{"formula": "Ni3Au3Sn2", "sg": "Pm", "case": "-0.5% biaxial strain in the (001) plane", "xc": "PBEsol", "atomic volume [A^3/atom]": 15}
{"formula": "HfTaS3Se", "sg": "P3m1, No. 156", "xc": "r2SCAN+D3(BJ)-ATM", "atomic volume [A^3/atom]": 22}
{"formula": "HfZr2O6", "sg": "C2", "xc": "PBEsol", "atomic volume [A^3/atom]": 25}
{"formula": "CeSn3", "sg": "Pm-3m", "xc": "r2SCAN", "atomic volume [A^3/atom]": 26, "measured": "volume 26.14 Å³/atom (diffraction)"}
{"formula": "SnGe", "sg": "P63mc", "case": "at 0.5 GPa", "xc": "PBEsol", "DOS at E_F [states/eV per atom]": 0.025}
{"formula": "Ca3Hf3Al2C2", "sg": "P-4m2, No. 115", "case": "uniaxial [110] strain of +1%, laterally clamped", "xc": "PBE", "computed band gap [eV]": 0.0}
{"formula": "Li2RhIn", "sg": "F-43m, No. 216", "xc": "PBE", "mean density of states in a window of roughly ±0.2 eV centred on E_F [states/eV per atom]": 0.372, "Fermi velocity averaged over the Fermi surface [10⁵ m/s]": 7.327}
{"formula": "lithium indate", "sg": "I41/amd, No. 141", "case": "-1.2% isotropic strain within the (001) plane", "xc": "PBE+D3", "strain energy per atom [meV atom⁻¹]": 2.347, "average in-plane stress (tensile positive) [GPa]": -2.796}
{"formula": "KFeHfF7", "sg": "Cmcm, No. 63", "xc": "r2SCAN", "total magnetic moment per atom [μB per atom]": 0.4}
{"formula": "zinc blende indium(III) phosphide", "case": "-2% isotropic strain within the (001) plane", "xc": "PET-OMat-S+D3(BJ) (machine-learned potential)", "lowest optical phonon frequency at Γ (imaginary shown as negative) [cm⁻¹]": 300.2}
{"formula": "Mn3SeO6", "sg": "R3, No. 146", "xc": "r2SCAN+rVV10", "total magnetic moment per atom [μB per atom]": 0.7}
{"formula": "IrCo5", "sg": "Amm2, No. 38", "case": "+2% isotropic strain within the (100) plane", "xc": "PBE", "longest center-to-vertex distance in the Co coordination polyhedron [Å]": 2.704, "out-of-plane strain ε_⊥ for the (100) orientation [%]": -1.345}
{"formula": "Co3Fe", "sg": "C2/m, No. 12", "xc": "WC", "mean density of states in a window of roughly ±0.2 eV centred on E_F [states/eV per atom]": 0.964, "Fermi velocity averaged over the Fermi surface [10⁵ m/s]": 2.973, "DOS spin polarization near E_F [%]": -48.60, "maximum local spin moment [Bohr magnetons]": 2.457}
{"formula": "colquiriite-type LiCaVF6", "xc": "mBJ", "maximum local spin moment [Bohr magnetons]": 1.776}
{"formula": "indium(II) sulfide", "sg": "F-43m, No. 216", "xc": "PET-OMAD-S (machine-learned potential)", "total energy with respect to the Pnnm structure [meV atom⁻¹]": 338.3}
{"formula": "Cs2NiO2", "sg": "I4/mmm, No. 139", "case": "-0.8% isotropic strain within the (001) plane", "xc": "PBEsol", "electron band mass [m_0]": 3.81}
{"formula": "Al6TeO12", "sg": "R-3, No. 148", "xc": "PET-OMat-S+D3(BJ) (machine-learned potential)", "G_Hill [GPa]": 114.3, "E_Hill [GPa]": 292.1, "elastic tensor component C11 [GPa]": 373.7, "elastic tensor component C12 [GPa]": 133.1, "elastic tensor component C13 [GPa]": 156.9, "elastic tensor component C33 [GPa]": 329.3}
{"formula": "BaSrRu2O6", "sg": "Imm2, No. 44", "case": "under +6.75% shear between [001] and [100]", "xc": "PBE", "total magnetic moment per atom [μB per atom]": 0.4}
{"formula": "In2GaAl5N8", "sg": "P3m1, No. 156", "case": "+1.6% isotropic strain within the (0001) plane", "xc": "PBE", "hole effective mass m_h* harmonically averaged over directions [m_0]": 0.806, "strain energy per atom [meV atom⁻¹]": 6.414, "average in-plane stress (tensile positive) [GPa]": 5.311}
{"formula": "HfZrO4", "sg": "P4/mmm", "xc": "PBE", "atomic volume [A^3/atom]": 11}
{"formula": "AlRh2", "sg": "I4/mmm", "xc": "AM05", "mean density of states in a window of roughly ±0.2 eV centred on E_F [states/eV per atom]": 1.177, "Fermi velocity averaged over the Fermi surface [10⁵ m/s]": 2.936}
{"formula": "CrMoO6", "sg": "P4mm, No. 99", "xc": "SevenNet-0 (machine-learned potential)", "remark": "without LO-TO splitting", "highest optical phonon frequency at Γ [cm⁻¹]": 1045}
{"formula": "CoIr2", "sg": "P-3m1, No. 164", "xc": "revPBE", "total magnetic moment per atom [μB per atom]": 0.6}
{"formula": "Al4PAs3", "sg": "Pmm2, No. 25", "case": "+1% isotropic strain within the (001) plane", "xc": "PBEsol", "remark": "doubtful", "static ε_r": 11}